{"formula": "Li2BaMg2Ga2", "sg": "R-3m, no. 166", "xc": "HSE06", "bulk modulus [GPa]": 30}
{"formula": "ThCr2Si2-type SrRh2As2", "xc": "r2SCAN", "bulk modulus [GPa]": 86}
{"formula": "MgZnSnO4", "sg": "Imma, no. 74", "xc": "PET-OMat-S+D3(BJ) (machine-learned potential)", "bulk modulus [GPa]": 142}
{"formula": "CaZrTiPt2", "sg": "I-4m2, no. 119", "xc": "PBEsol", "bulk modulus [GPa]": 119}
{"formula": "HfZrTa2Se8", "sg": "C2/m, no. 12", "xc": "rVV10", "bulk modulus [GPa]": 39}
{"formula": "ZrTi5O2", "sg": "Imm2", "xc": "PBEsol", "remark": "doubtful: the cells may differ in a second way, such as a distortion that only some of them made, so their differences needn't come from the stated change", "bulk modulus [GPa]": 159}
{"formula": "In3GaSe4", "sg": "R3m", "xc": "rVV10", "bulk modulus [GPa]": 29}
{"formula": "TaNb2Ru6Pt3", "sg": "C2/m", "xc": "MACE-MPA-0 (machine-learned potential)", "bulk modulus [GPa]": 290}
{"formula": "δ′-niobium nitride", "case": "pressure: 10 GPa", "xc": "PBEsol", "bulk modulus [GPa]": 385, "measured": "NbN (hexagonal epsilon-NbN, P63/mmc) at ambient pressure: bulk modulus 373.3 GPa (ceramic, 300 K, ultrasonic interferometry)"}
{"formula": "Ge9C", "sg": "R3m, no. 160", "xc": "SevenNet-l3i5 (machine-learned potential)", "bulk modulus [GPa]": 66}
{"formula": "K2Mg3GeP4", "sg": "C222, no. 21", "xc": "PBEsol", "bulk modulus [GPa]": 26}
{"formula": "Nb4AlC2As", "sg": "P-6m2, no. 187", "xc": "PBEsol", "bulk modulus [GPa]": 196}
{"formula": "MgZn3Sn4As8", "sg": "P1, no. 1", "xc": "PBEsol", "bulk modulus [GPa]": 58}
{"formula": "Ba2SbZnN", "sg": "P4/mmm", "xc": "PBEsol", "bulk modulus [GPa]": 45}
{"formula": "MgHg2Zn5S8", "sg": "P3m1, no. 156", "xc": "PET-OMAD-S+D3(BJ) (machine-learned potential)", "bulk modulus [GPa]": 72}
{"formula": "ScAgTiS4", "sg": "Imma, no. 74", "xc": "PET-OMAD-S (machine-learned potential)", "bulk modulus [GPa]": 81}
{"formula": "IrPtAl2", "sg": "Cmmm, no. 65", "xc": "PBEsol", "bulk modulus [GPa]": 225}
{"formula": "Cs2KNaOI2", "sg": "Immm", "xc": "MACE-MPA-0 (machine-learned potential)", "bulk modulus [GPa]": 14}
{"formula": "CsZnSb", "sg": "P-6m2", "xc": "HSE06", "bulk modulus [GPa]": 25}
{"formula": "NaAcSeTe", "sg": "R3m, no. 160", "xc": "PBEsol", "bulk modulus [GPa]": 29}
{"formula": "HgMg5S4Te2", "sg": "R3, no. 146", "xc": "PET-MAD-S 1.6+D3(BJ) (machine-learned potential)", "bulk modulus [GPa]": 49}
{"formula": "In2SnSe", "sg": "I-42d, no. 122", "xc": "PBEsol", "bulk modulus [GPa]": 40}
{"formula": "SrLaPt2P2", "sg": "P-3m1", "xc": "PET-MAD-S 1.6 (machine-learned potential)", "bulk modulus [GPa]": 79}
{"formula": "Mo6As5P", "sg": "P-62m, no. 189", "xc": "PET-OMat-S (machine-learned potential)", "bulk modulus [GPa]": 185}